DFT results

DFT-HSE06 predicts that Cu2InVS4 in P2 has a calculated smallest direct gap of 2.17 eV.

DFT-r2SCAN gives ThIn in I41/amd (no spin) a volume of 30.4 Å³ per atom. Measurements on ThIn (Pbcm) find a volume of 29.22 Å³/atom (diffraction).

DFT-r2SCAN predicts that Cs2AgCoF6 in Fm-3m has a net magnetic moment μ of 0.00 μ_B/atom.

DFT-r2SCAN gives RbAuTe in Pmma a clamped-ion permittivity ε∞ computed with the r2SCAN functional of 5.77.

the learned potential PET-OMATPES, at its own relaxed structure and not DFT's predicts that Gd2LuIrS6 in P21/c has a MLIP-relaxed volume of 20.82 Å³ per atom, an E_form (relaxed and evaluated with an ML potential) of -1.825 eV/atom and an E_hull (ML potential only, no DFT relaxation) of 68 meV/atom.

DFT-r2SCAN gives TlAu(NO2)2 in P-1 a mass per unit volume of 6.35 g/cc, an energy above the lowest-energy combination of other phases of 128 meV/atom and a cohesive energy (E_coh) of 3.59 eV/atom.

DFT-r2SCAN gives AgCaF5 in P-1 a mass per unit volume of 3.95 g/cc, an energy above the lowest-energy combination of other phases of 26 meV/atom and a cohesive energy (E_coh) of 3.82 eV/atom.

DFT-HSE06 gives ordered CsSn0.5Ge0.5Cl3 in Fm-3m a calculated smallest direct gap of 1.20 eV.

DFT-r2SCAN predicts that MgPd3HgIn in P4mm has a net magnetic moment μ of 0.00 μ_B/atom.

r2SCAN+rVV10 predicts that TlAlCrF7 in Cmcm has a compression modulus of 54 GPa.

DFT-r2SCAN gives ordered K2Mg0.5Zn0.5Sn in Pmma a formation enthalpy of -0.20 eV/atom.

DFT-r2SCAN gives KNa2Zn3Sb3 in P-6m2 a net magnetic moment μ of 0.00 μ_B/atom.

DFT-r2SCAN gives Cs2PbO3 in Cmcm a formation enthalpy of -1.35 eV/atom.

DFT-PBEsol gives dehydroxylated pyrophyllite (Al2Si4O11) (compare: mixture) a volume V from the PBE functional revised for solids (PBEsol) of 13.65 Å³ per atom and a PBEsol formation energy of -2.888 eV/atom. In experiments on Al2Si4O11 (P-1), the volume is 13.06 Å³/atom (diffraction).

DFT-HSE06 gives Hg3SeS2 in C2 a calculated bandgap of 1.93 eV.

DFT-r2SCAN predicts that LuZr2CuGa2 in Cmcm (NSP calculation) has a formation enthalpy of -0.47 eV/atom.

r2SCAN+U+rVV10 predicts that Ti2O3 in C2/c has a volume of 10.6 Å³ per atom. When Ti2O3 (R-3c) is measured, the volume is 10.53 Å³/atom (diffraction).

DFT-PBE gives PbFCl-type LaOI in P4/nmm a mass per unit volume of 5.21 g/cc, an energy above the lowest-energy combination of other phases of -206 meV/atom and a cohesive energy (E_coh) of 5.68 eV/atom.

DFT-r2SCAN gives YNi2Ga in P63/mmc a G-modulus of 45 GPa and a Young's modulus of 117 GPa.

r2SCAN+D4 gives GaSe6Br3 in C2/m a formation enthalpy of -0.35 eV/atom.

DFT-r2SCAN predicts that MgTi3CN3 in Pm-3m has a mass per unit volume of 4.78 g/cc, an energy above the lowest-energy combination of other phases of -13 meV/atom, a cohesive energy (E_coh) of 6.26 eV/atom and a density of states at the Fermi energy of 0.15 per eV per atom.

DFT-HSE06 gives RbGeBr3 in P213 a calculated smallest direct gap of 3.64 eV.

DFT-r2SCAN predicts that V2Ru in I4/mmm has a formation enthalpy of -0.38 eV/atom.

r2SCAN+rVV10 predicts that (H2O2)(Br2) in P21/c has a mass per unit volume of 3.34 g/cc, an energy above the lowest-energy combination of other phases of 230 meV/atom and a cohesive energy (E_coh) of 2.54 eV/atom.

r2SCAN+rVV10 predicts that Na2AlF5 in P4/mmm has a net magnetic moment μ of 0.00 μ_B/atom.

DFT-r2SCAN predicts that ordered Cs0.5Li0.5AsO3 in P1 has a mass per unit volume of 3.63 g/cc and a cohesive energy (E_coh) of 4.17 eV/atom.

r2SCAN+rVV10 gives Ba2CoAs2 in C2/m a calculated smallest direct gap of 0.26 eV.

DFT-r2SCAN gives Co6BP2 in P-62m a maximum on-site magnetic moment of 1.18 μB, a spontaneous magnetization of 0.71 T, a magnitude of the spin polarization at the Fermi level of 83 % and a magnetic energy difference ΔE = E_other − EFM (lowest-energy other order) of 36.4 meV per magnetic atom.

DFT-r2SCAN gives NaLaEuF6 in P3 a mass per unit volume of 5.59 g/cc, an energy above the lowest-energy combination of other phases of -20 meV/atom and a cohesive energy (E_coh) of 5.43 eV/atom.

r2SCAN+rVV10 gives BiIr2SbS2 in P21 a mass per unit volume of 11.35 g/cc, an energy above the lowest-energy combination of other phases of 5 meV/atom and a cohesive energy (E_coh) of 4.92 eV/atom.

r2SCAN, by a search for non-collinear orders predicts that KMnRhS3 in R3m has a M_tot (noncollinear) of 0.00 μB per formula unit.

r2SCAN+U predicts that CdCl2-type CoCl2 has a mass per unit volume of 3.25 g/cc and an energy above the lowest-energy combination of other phases of -442 meV/atom. Experimentally, it has a density of 3.36 g/cm³ (hexagonal, 298 K).